First-principles data

When ordered GaP0.25As0.75 [Amm2] (ε_biax = +1.5% in the (001) plane) is calculated with PBEsol+SOC, the hole mass (harmonic mean over directions) is 0.076 m_e.

We ran r2SCAN+D3(BJ) on AlN (aluminium nitride) and found that its hole mass (harmonic mean over directions) is 0.677 m_e.

We ran DFT-PBEsol on B82 Ni2In and found that its formation energy is -0.05 eV per atom.

We ran DFT-PBEsol on a 2D sheet of MoTiSe3Te (fixed ZrTiSe3Te cell) and found that its mean distance to the nearest neighbour is 2.580 Å, its height between the outermost atoms is 3.279 Å and its mean distance from the Mo site to its 6 nearest neighbours is 2.638 Å.

We ran DFT-PBEsol on HfSiC2 [R3m] (remark: doubtful: the cell is unstable against strain in DFT) and found that its elastic constant C11 is 295.0 GPa, its elastic constant C12 is 97.24 GPa, its elastic constant C13 is 99.35 GPa, its elastic constant C33 is 373.8 GPa and its elastic constant C44 is -10.72 GPa.

We ran DFT-PBEsol on AuAgGa4 [Pmn2_1] (+1.6% (010) biaxial strain, out-of-plane dimension fixed) and found that its mean distance to the nearest neighbour is 2.675 Å, its shortest distance from Au to its first shell of neighbours is 2.614 Å and its longest distance from Au to its first shell of neighbours is 2.967 Å.

When Ru2Co2NiSi10 [Cm] is calculated with AM05, the density of states within about 0.4 eV of the Fermi level is 0.345 states/eV per atom.

When Mo2CoNiSi2 [R-3m] is calculated with DFT (LDA), the density of states within about 0.2 eV of the Fermi level is 0.668 states/eV per atom.

We ran HSE06@PBE on Cd3STe2 [Cm] (+2.4% biaxial strain in the (001) plane, other dimensions held) and found that its computed smallest direct gap is 0.824 eV.

When TiMo7 [C2/m] (under uniaxial strain of -1% in the [001] direction) is calculated with DFT (LDA) (remark: doubtful), the energy relative to the unstrained cell is 1.312 meV/atom.

When Sr2LuNbO6 [P4/mmm] is calculated with DFT (LDA), the formation energy is -3.44 eV per atom.

When TiAl3-type VPt3 (under uniaxial strain of -2% in the [110] direction) is calculated with DFT-PBE, the net magnetic moment is 0.14 μB per atom. When unstrained VPt3 (I4/mmm) is measured, the saturation moment per atom is 0.025 μB (4.2 K, high-field magnetization to 150 kOe).

We ran DFT (LDA) on WReTe4 [P-6m2] (pressurized to 4.5 GPa) and found that its density of states within about 0.2 eV of the Fermi level is 0.636 states/eV per atom.

We ran DFT-PBE on anatase-type zirconium oxide [I4_1/amd] and found that its lowest optical phonon at the zone centre (negative if imaginary) is 120.1 cm⁻¹.

We ran LAK on MoN (molybdenum mononitride) [P6_3/mmc] (shear strain of +5.4% between the [1-100] and [0001] directions) and found that its density of states within about 0.2 eV of the Fermi level is 0.367 states/eV per atom.

When GeC (germanium carbide) [Cm] is calculated with DFT-PBEsol, the volume is 12.1 Å³ per atom.

We ran DFT-PBEsol on rock-salt YSb [Fm-3m] (at 1.5 GPa) and found that its computed band gap is 0.00 eV.

We ran SCAN on cubic strontium zirconium oxide [Pm-3m] (p = 5 GPa, initial space group Pmmm) (remark: doubtful: it includes the strain energy of another functional's geometry) and found that its enthalpy relative to the Pm-3m structure is 0.01 meV/atom.

We ran DFT-r2SCAN on CoHfF6 [Fm-3m] (remark: doubtful) and found that its volume is 16.2 Å³ per atom.

We ran DFT-PBE on ordered Hf0.25Zr0.75O2 [Pmm2] (ε_biax = +2% in the (001) plane) and found that its longest distance from Zr to its first shell of neighbours is 2.102 Å and its strain normal to the (001) plane is -0.741 %.

We ran DFT-PBEsol on a sheet of PbO (+2% uniaxial strain along a shortest lattice vector, other dimensions held) and found that its mean distance to the nearest neighbour is 2.225 Å, its height between the outermost atoms is 2.686 Å, its shortest distance from O to its first shell of neighbours is 2.225 Å and its longest distance from O to its first shell of neighbours is 2.498 Å.

We ran DFT-PBEsol on galena (lead sulphide) [Fm-3m] and found that its volume is 25.7 Å³ per atom. Experiment gives it a volume of 26.06 Å³/atom (250 K, diffraction).

When Mg2H2SnO5 [Imm2] is calculated with TPSS, the mean electron effective mass is 0.47 electron masses.

We ran DFT-PBEsol on FeB [Pnma] (+1% uniaxial strain along [001]) and found that its net magnetic moment is 0.55 μB per atom. Experimentally, unstrained FeB (Pnma) has a saturation moment per atom of 0.56 μB (extrapolated to 0 K).

We ran DFT-PBE on inverse perovskite Sc3AlC (fixed Sc3GaC cell) and found that its shear modulus (Hill average) is 87.26 GPa, its Young's modulus (Hill average) is 206.4 GPa, its elastic constant C11 is 235.4 GPa, its elastic constant C12 is 45.07 GPa, its elastic constant C44 is 82.34 GPa and its Poisson's ratio (Hill average) is 0.183.

We ran PET-MAD-S 1.6 (machine-learned potential) on CuInS2 (copper indium disulfide) [Pmn2_1] and found that its bulk modulus is 64 GPa. Measurements on CuInS2 (I-42d) find a bulk modulus of 75 GPa.

We ran PET-OMat-S+D3(BJ) (machine-learned potential) on K2AgGaF6 [Fm-3m] and found that its longitudinal speed of sound in a polycrystal is 4.231 km/s, its transverse speed of sound in a polycrystal is 1.853 km/s and its elastic Debye temperature is 247.8 K.

We ran rev-vdW-DF2 on PbSnCTe [R3m] and found that its formation energy is 0.49 eV per atom.

We ran DFT-PBEsol on Ru5Ir [P-6m2] and found that its density of states within about 0.2 eV of the Fermi level is 0.808 states/eV per atom.

We ran DFT-PBEsol on ordered ZnS0.625Se0.375 [P3m1] and found that its static dielectric constant is 9.5.

We ran rev-vdW-DF2 on PbBr2 (lead dibromide) [Cmce] (ε_biax = +1% in the (001) plane) and found that its volume is 36.5 Å³ per atom. Experiment gives unstrained PbBr2 (Pnma) a volume of 30.34 Å³/atom (diffraction).

When ordered Pb3ZnS1.5Se2.5 [Pm] (fixed Pb6Cd2S3Se5 cell) is calculated with HSE06@PBE, the computed band gap is 0.89 eV.